Calculated properties

Task: estimate the GGA-PBEsol result for monoclinic AlNbO4 (100) (5.8 Å slab).
Answer: average nearest-neighbor distance 1.840 angstrom, separation of the film's two opposite outermost atomic planes 4.069 angstrom and shortest interatomic distance d_min 1.803 angstrom

Q: What does r²SCAN give for Zr4Nb2CN5 (P2/m) (close pair)?
A: The D(E) averaged from about 0.4 eV below to about 0.4 eV above E_F is 0.331 states/eV per atom.

Q: What does GGA-PBEsol give for Ca2SnGe (010) (Amm2) (4.6 Å slab)?
A: The EA is 2.82 eV.

Q: What does DFT-LDA give for MnFe (Pm-3m)?
A: The D(E) averaged from about 0.4 eV below to about 0.4 eV above E_F is 1.416 states/eV per atom, the DOS spin polarization near E_F is 45.82 % and the maximum spin magnetic moment on a single atom is 1.569 μB.

As measured, GeO2 (P42/mnm) has a volume of 9.26 Å³/atom (diffraction).
Q: What does PBE+D3 give for cristobalite-type GeO2 (P4_12_12)?
A: The V/N is 14.9 Å^3/atom.

Task: estimate the WC result for SnGeSi2O8 (P-1).
Answer: hole eff. mass (directional harmonic avg.) 1.356 m₀

Task: estimate the HSEsol result for Na2SeO4 (Fddd).
Answer: calculated largest energy gap near the Fermi level 5.488 eV and calculated E_LUMO − E_HOMO 5.488 eV

Task: estimate the GGA-PBE result for YInB2N4 (010) (Cm) (4.3 Å slab).
Answer: EA 3.51 eV